crystal	symmetry	case	functional	remark	result	measured
barium trisulfide	Aea2	(010) surface plane, 8.6 Å thick layer	r2SCAN+D4	-	electron affinity (EA) 3.08 eV	-
InGaN2	Amm2	-	r2SCAN+SOC	-	theoretical widest gap in the density of states around E_F 0.667 eV; theoretical HOMO-LUMO energy gap ΔE_HL 0.667 eV	In0.5Ga0.5N (alloy, wurtzite, P63mc): band gap = 1.75 eV (film, 295 K, optical absorption)
ordered In0.125Ga0.875P0.875As0.125	Cm	neutral native As interstitial, vs. pure elements, 32 atoms/cell	PBEsol	-	E_f 3.70 eV	-
ZnAl	P4/nmm	(100) surface plane, 9.8 Å thick layer	HSE06	doubtful: it includes the strain energy of another functional's geometry	γ_surf 0.89 J/m²	-
YScAsTe	R3m	(11-20) surface plane, 8.0 Å thick layer	r2SCAN	-	γ_surf 1.06 J/m²	-
Co9Se8	I4/mmm	neutral Se vacancy (4-fold site), 34-atom supercell	r2SCAN	doubtful	electronic density of states near the Fermi level (within about 0.4 eV) 0.591 states/eV per atom; DOS spin polarization near E_F 8.12 %; total spin magnetic moment of the cell 4.204 Bohr magnetons; maximum local spin moment 1.910 Bohr magnetons	-
potassium hexafluorophosphate	R-3	(11-20) surface plane, 3.7 Å thick layer	r2SCAN	-	ionization energy 9.44 eV	-
NbAu2	I4/mmm	-	PBEsol	-	VRH shear modulus G 53.27 GPa; Hill Young's modulus E_H 146.0 GPa; elastic tensor component C11 233.5 GPa; elastic tensor component C12 157.1 GPa; elastic tensor component C13 166.2 GPa; elastic tensor component C33 247.8 GPa	-
Y8SiTe3Se3	R-3m	Se-site S, site fraction 1/6	OFR2	-	electronic density of states near the Fermi level (within about 0.4 eV) 0.458 states/eV per atom	-
inverse Heusler Fe2CoGe	-	Co-site Pd, site fraction 1/8	r2SCAN	-	electronic density of states near the Fermi level (within about 0.4 eV) 0.548 states/eV per atom; DOS spin polarization near E_F -22.95 %; total spin magnetic moment of the cell 44.75 Bohr magnetons; maximum local spin moment 2.823 Bohr magnetons	-
Pd2TeSe6	P-31m	-	HISS	-	electronic density of states near the Fermi level (within about 0.2 eV) 0.358 states/eV per atom	-
Zr4RhCu3	R-3m	-	r2SCAN+SOC	-	electronic density of states near the Fermi level (within about 0.4 eV) 0.828 states/eV per atom	-
La6CO5	C2/m	(010) surface plane, 5.5 Å thick layer	HSE06	-	workfunction 2.52 eV	-
KTlTe2	I4/mcm	-	HSE06	-	theoretical widest gap in the density of states around E_F 0.849 eV; theoretical HOMO-LUMO energy gap ΔE_HL 0.849 eV	-
In5NP3As	Cm	(010) surface plane, 4.0 Å thick layer	HISS	-	theoretical electronic band gap 2.80 eV	-
YRh3Cu2	P6/mmm	neutral O at an interstitial site, vs. pure elements, 36 atoms/cell	SevenNet-l3i5 (machine-learned potential)	-	E_f -1.31 eV	-
Hf5ZnSb3	P63/mcm	Sb-site In, 8.33% In doping	HSE06	-	electronic density of states near the Fermi level (within about 0.4 eV) 0.379 states/eV per atom	-
Ti2Mo2N3	I4/mmm	neutral N vacancy (next to 2 Mo and 4 Ti), 35-atom cell	PBEsol	-	electronic density of states near the Fermi level (within about 0.4 eV) 0.434 states/eV per atom	-
Nb8Ni	I4/mmm	(100) surface plane, 4.8 Å thick layer	PET-OMat-S (machine-learned potential)	-	γ_surf 2.36 J/m²	-
FePt2Ni8	C2/m	(100) surface, 12.3 Å film	HSE06	doubtful: it includes the strain energy of another functional's geometry	γ_surf 1.73 J/m²	-
Sc6Sn2Ge	P31m	neutral Sc vacancy (11-fold site), 27-atom supercell	r2SCAN	-	electronic density of states near the Fermi level (within about 0.4 eV) 1.161 states/eV per atom	-
Cu2CoCrO4	C2/m	O-site Cl (next to 3 Co and 1 Cu), site fraction 1/16	HSE06	doubtful: it includes the strain energy of another functional's geometry	substitution energy 3.90 eV	-
Y3SnTe2	Immm	-	PET-OMat-S (machine-learned potential)	-	E_f -1.21 eV atom⁻¹	-
Al2Se2S	P1	-	rev-vdW-DF2	doubtful: it includes the strain energy of another functional's geometry	mixing energy relative to Al2S3 and Al2Se3 in the Imm2 structure 5.777 meV per atom	-
MgHgO2	R-3m	-	PBEsol	-	V/N 13.3 Å^3/atom	-
alpha-nickel molybdate	C2/m	Mo-site W (site 1 of 2), 12.5% W doping	PBEsol+DMFT	-	maximum dynamically screened moment of a d shell in the paramagnetic state 1.847 Bohr magnetons; max. instantaneous d moment 1.896 Bohr magnetons	-
Sc3CoIn	P63/mmc	(10-10) surface, 11.8 Å film	r2SCAN+rVV10	doubtful: it includes the strain energy of another functional's geometry	γ_surf 1.15 J/m²	-
monoclinic FeAsO4	P21/c	Co substituting for Fe, 1 in 8	PBEsol	not the ground state; doubtful	theoretical widest gap in the density of states around E_F 0.205 eV	-
HfTa4C5	I4/m	(001) surface, 4.5 Å film	PBEsol	-	workfunction 3.27 eV	-
lutetium(III) telluride	Fddd	neutral Lu vacancy (site 2 of 2), Te-rich case, periodic cell with 40 atoms	PET-OMat-S+D3(BJ) (machine-learned potential)	-	E_f 1.83 eV	-
CoPt	R3m	(11-20) surface plane, 4.0 Å thick layer	r2SCAN	-	electronic density of states near the Fermi level (within about 0.2 eV) 0.792 states/eV per atom; DOS spin polarization near E_F -56.22 %; maximum local spin moment 2.225 Bohr magnetons	-
Zr2Pd3Te10	P-1	neutral Zr vacancy, 30-atom supercell	rVV10	-	mean outward relaxation of the nearest neighbours around the defect -0.146 Å; largest atomic shift in the host crystal 0.761 Å	-